Simulation summary

NiMnCr4Se8 (F-43m) / MACE-MPA-0 (machine-learned potential) / lowest optical phonon at the zone centre (negative if imaginary): 81.05 cm⁻¹
H4Na4S3Te (Cm, No. 8) / HSE06 / computed smallest direct gap: 1.765 eV
ilmenite cadmium metastannate (R-3, No. 148), uniaxially strained by -1.5% along [11-20] / PBEsol (remark: doubtful) / mean electronic relative permittivity: 4.968 / long-wavelength refractive index (mean over directions): 2.229
CuGa6La (P4/mmm, No. 123) / PET-OMAD-S (machine-learned potential) / volume: 18.2 Å³/atom
Ag3Hg2 (C2/m, No. 12) / LDA (remark: without LO-TO splitting) / highest zone-center phonon: 171 cm-1
2H-VSe2 (P63/mmc) / LDA / density of states within about 0.2 eV of the Fermi level: 0.822 states/eV per atom / spin polarisation near the Fermi level: -16.78 % / largest spin moment on one atom: 0.431 μB
Al2TaW3 (P4/mmm, No. 123) / PET-OMat-S (machine-learned potential) / formation energy: 0.09 eV/atom
InPt2Y (Fm-3m, No. 225), using the ScPt2In cell parameters / mBEEF / density of states within about 0.2 eV of the Fermi level: 0.392 states/eV per atom / mean Fermi velocity: 8.761 10⁵ m/s
gamma-NOTa, +1.2% (100) biaxial strain / PBEsol / computed band gap: 2.09 eV [experiment: unstrained NOTa (C2/m): band gap 2.03 eV (powder, optical)]
palladium (Fm-3m, No. 225), uniaxially strained by -0.8% along [111] / optB88-vdW / volume: 15.2 Å³/atom [experiment: unstrained Pd (Fm-3m): volume 14.75 Å³/atom (diffraction)]
AgBaInSn2 (Imm2, No. 44) / r2SCAN / electron-phonon coupling constant λ: 0.495 / electrons' mean free path at 300 K: 6.853 nm
Cd4S3Te (Pm, No. 6) / TM / volume: 27.3 Å³/atom